Simulation summary

According to PBEsol, a substitutional S impurity at the Cl site in a sheet of TlOCl (thallium oxychloride) (1 in 8) (remark: doubtful) has an E<sub>vac</sub> − E<sub>VBM</sub> of 7.2 eV.
According to HSE06, the K<sub>2</sub>S<sub>2</sub>O<sub>5</sub> (0 1 0) surface (No. 11) (12.3 Å film) has an E<sub>vac</sub> − E<sub>VBM</sub> of 6.4 eV.
At the r2SCAN level, the ScTaCo<sub>2</sub>Bi<sub>2</sub> (1 0 0) surface (No. 31) (6.4 Å film) shows an E<sub>vac</sub> − E<sub>VBM</sub> of 4.1 eV.
According to r2SCAN, the Ga<sub>2</sub>AsBi (1 1 0) surface (No. 122) (14.9 Å film) has an E<sub>vac</sub> − E<sub>VBM</sub> of 4.6 eV.
At the PBEsol level, the ilmenite-type calcium stannate (10-11) surface (9.1 Å film) shows an E<sub>vac</sub> − E<sub>VBM</sub> of 5.1 eV. Experimentally, CaSnO3 (Pnma) has an ionisation energy of 8.207 eV (film, 17 nm, in situ UPS).
According to HSE06, a sheet of NaTaOCl4 has an E<sub>vac</sub> − E<sub>VBM</sub> of 8.9 eV.
According to PBEsol, the (100) surface of Hg2ZnSTe2 (I-4m2) (10.9 Å film) has an E<sub>vac</sub> − E<sub>VBM</sub> of 5.0 eV.
According to r2SCAN, the La<sub>4</sub>N<sub>2</sub>O<sub>3</sub> (0 1 0) surface (No. 12) (7.3 Å film) has an E<sub>vac</sub> − E<sub>VBM</sub> of 3.1 eV.
According to LDA, the WTiO<sub>4</sub> (1 0 0) surface (No. 18) (9.3 Å film) has an E<sub>vac</sub> − E<sub>VBM</sub> of 5.7 eV.
According to r2SCAN, the Cd<sub>3</sub>ZnS<sub>3</sub>Se (0 1 0) surface (No. 8) (6.1 Å film) has an E<sub>vac</sub> − E<sub>VBM</sub> of 6.3 eV.
According to HSE06+D3, a sheet of Te<sub>2</sub>As<sub>2</sub>Se (No. 166) (1 layer) has an E<sub>vac</sub> − E<sub>VBM</sub> of 5.1 eV.
At the r2SCAN level, the Al<sub>3</sub>AsSb<sub>2</sub> (10-10) surface (No. 186) (11.0 Å film) shows an E<sub>vac</sub> − E<sub>VBM</sub> of 5.0 eV.
According to vdW-DF-cx, the CaYIr (1 1 0) surface (No. 216) (7.1 Å film) has an E<sub>vac</sub> − E<sub>VBM</sub> of 2.4 eV.
According to r2SCAN+D3(BJ), a neutral Ga-site vacancy (site 5 of 8) in a sheet of Ga<sub>4</sub>Te<sub>2</sub>SeS (32-atom cell) (remark: doubtful) has an E<sub>vac</sub> − E<sub>VBM</sub> of 5.5 eV.
According to PBEsol, a (100) film of MgZn3O4 (about 11 Å thick, with Cd for the outermost Zn) has an E<sub>vac</sub> − E<sub>VBM</sub> of 3.5 eV.
At the MS0 level, the Cs<sub>2</sub>CuAuCl<sub>6</sub> (1 0 0) surface (No. 139) (14.2 Å film) shows an E<sub>vac</sub> − E<sub>VBM</sub> of 5.8 eV.